We ran rVV10 on MgGe2PbO5 in P3m1 (at 2 GPa) and found that its volume is 14.4 Å³ per atom.

Experiment gives unstrained K6Si2O7 (P21/c) a volume of 17.05 Å³/atom (diffraction). When K6Si2O7 in P2_1/c (biaxially strained by +4.5% in the (100) plane) is calculated with r2SCAN, the volume is 17.9 Å³ per atom.

When Ag2InVO5 in P4mm is calculated with CHGNet 0.3.0 (machine-learned potential), the volume is 13.2 Å³ per atom.

We ran rigid-ion Morse (force field) on SnSiO4 in Ima2 and found that its volume is 25.1 Å³ per atom.

When MgLaYO4 in I4mm (at 2 GPa) is calculated with WC, the volume is 12.5 Å³ per atom.

We ran PBEsol on InGa6As7 in R3m (at 6 GPa) and found that its volume is 21.7 Å³ per atom.

When SnSe (Fm-3m) is measured, the volume is 27.27 Å³/atom (diffraction). When β-stannous selenide is calculated with rev-vdW-DF2, the volume is 26.8 Å³ per atom.

When MoReSSe3 in P3m1 is calculated with PBE+D3(BJ), the volume is 18.8 Å³ per atom.

As measured, unstrained K2TeO3 (P-3) has a volume of 20.11 Å³/atom (diffraction). We ran PET-OMat-S+D3(BJ) (machine-learned potential) on potassium tellurate(IV) (K2TeO3) in P-3 (biaxially strained by -4.5% in the (0001) plane) and found that its volume is 18.9 Å³ per atom.

We ran PBE on ordered Hf0.5Ti0.5C in Pmmn (biaxially strained by +1.5% in the (010) plane) and found that its volume is 11.7 Å³ per atom.

When ZrCrN2 in P-6m2 is calculated with PBE (remark: not the ground state), the volume is 12.9 Å³ per atom.

We ran PBEsol on LiZrPt2 in Fm-3m (at 4 GPa) and found that its volume is 15.6 Å³ per atom.

When ordered Cd0.5Hg0.5Se in Pmn2_1 is calculated with PET-OMat-S (machine-learned potential), the volume is 30.4 Å³ per atom.

We ran PET-OMAD-S (machine-learned potential) on ordered InGa0.5Al0.5S3 in R3 (R3 ordering, 50% unlike pairs) and found that its volume is 19.7 Å³ per atom.

When TiTaO4 in Pmn2_1 is calculated with PET-OMat-S (machine-learned potential), the volume is 11.5 Å³ per atom.

When H4CoO2Cl2 (C2/m) is measured, the volume is 12.02 Å³/atom (5 K, diffraction). We ran PBE on H4CoO2Cl2 in Immm (remark: doubtful: the cell's symmetry or starting geometry may have kept it from a lower structure) and found that its volume is 13.5 Å³ per atom.

We ran MACE-MPA-0 (machine-learned potential) on Ga3AlP4 in P3m1 (+1% uniaxial strain along [0001]) and found that its volume is 21.1 Å³ per atom.

As measured, unstrained MoPt2Si3 (Pmc21) has a volume of 14.57 Å³/atom (293 K, diffraction). We ran r2SCAN on MoPt2Si3 in Pmc2_1 (uniaxial [100] strain of +2%) and found that its volume is 14.9 Å³ per atom.

Experiment gives Si (Fd-3m) at ambient pressure a volume of 20.02 Å³/atom (diffraction). We ran GFN1-xTB (tight binding) on diamond-cubic elemental silicon (at 1.5 GPa) and found that its volume is 21.6 Å³ per atom.

When B4NAsSb2 in R3m is calculated with rev-vdW-DF2, the volume is 14.6 Å³ per atom.

We ran PBE on Co5Cu3 in P-6m2 (-1.2% biaxial strain in the (0001) plane) and found that its volume is 11.2 Å³ per atom.

Measurements on FeGa (R-3m) find a volume of 13.33 Å³/atom (diffraction). When FeGa in Pm-3m is calculated with PBEsol, the volume is 11.6 Å³ per atom.

Experimentally, LiInSn (F-43m) has a volume of 24.80 Å³/atom (diffraction). We ran SCAN on half-Heusler LiInSn in F-43m and found that its volume is 24.9 Å³ per atom.

Experiment gives unstrained GaAs (F-43m) a volume of 22.59 Å³/atom (diffraction). We ran bond-order (force field) on zinc-blende gallium monoarsenide (uniaxial [110] strain of +1.6%) and found that its volume is 22.9 Å³ per atom.

In the lab, unstrained ReO3 (Pm-3m) shows a volume of 13.02 Å³/atom (diffraction). We ran PET-OMat-S (machine-learned potential) on cubic rhenium(VI) oxide (biaxially strained by +1.5% in the (110) plane) and found that its volume is 13.9 Å³ per atom.

When WRe7 in Pmmm (uniaxial [100] strain of -1.5%) is calculated with EAM (force field), the volume is 14.8 Å³ per atom.

When ordered Ge0.5Sn0.5S0.5Te0.5 in P4/mmm (at 2 GPa) is calculated with r2SCAN+SOC, the volume is 25.0 Å³ per atom.

We ran r2SCAN on Sn4Si4C5Ge3 in Pm (biaxially strained by -2.25% in the (100) plane) and found that its volume is 16.4 Å³ per atom.

In experiments on NbC (Fm-3m), the volume is 11.16 Å³/atom (diffraction). When rock-salt columbium carbide is calculated with PBEsol, the volume is 11.1 Å³ per atom.

We ran PBEsol on GaAlO3 in R3c (biaxially strained by +1.5% in the (10-10) plane) and found that its volume is 9.3 Å³ per atom.

In experiments on Ge (Fd-3m), the volume is 22.63 Å³/atom (298 K, diffraction). When germanium (Ge) in Ia-3 is calculated with r2SCAN, the volume is 21.2 Å³ per atom.

Experimentally, CdGa2Se4 (I-4) has a volume of 25.28 Å³/atom (diffraction). We ran PBEsol on defect chalcopyrite cadmium selenogallate in I-4 and found that its volume is 25.3 Å³ per atom.